Computed values

Ba3ZrSn2O9 (Cmmm) by GGA-PBE -> lattice parameter a 5.934 Å, unit-cell edge length b 17.80 Å, c-axis length 4.219 Å, mass density 6.593 g/cc, mean nearest-neighbor separation 2.266 Å, minimum first-shell coordination distance d_min of Ba 2.935 Å
ZrCo2 (Fd-3m) by LDA -> mean density of states in a window of roughly ±0.2 eV centred on EF 1.229 states/eV per atom
NiPt (R-3m, no. 166), shear strain of +3% between the [0001] and [11-20] directions by GGA-PBE -> mean density of states in a window of roughly ±0.2 eV centred on EF 1.469 states/eV per atom, Fermi velocity averaged over the Fermi surface 3.261 10⁵ m/s, spin polarization around the Fermi energy -66.52 %, largest single-site spin moment (m_max) 0.822 μ_B, energy difference ΔE with respect to the unstrained lattice 3.191 meV/atom, τ_shear 2.523 GPa [observed: unstrained Ni0.5Pt0.5 (alloy, Fm-3m): ordered moment = 0.28 μB (for Ni, magnetic diffuse neutron scattering)]
wurtzite AlSb (P63mc), -1.2% biaxial strain in the (0001) plane by GGA-PBE (remark: doubtful) -> low-frequency dielectric constant 12.9 [observed: unstrained AlSb (zincblende, F-43m): static permittivity = 11]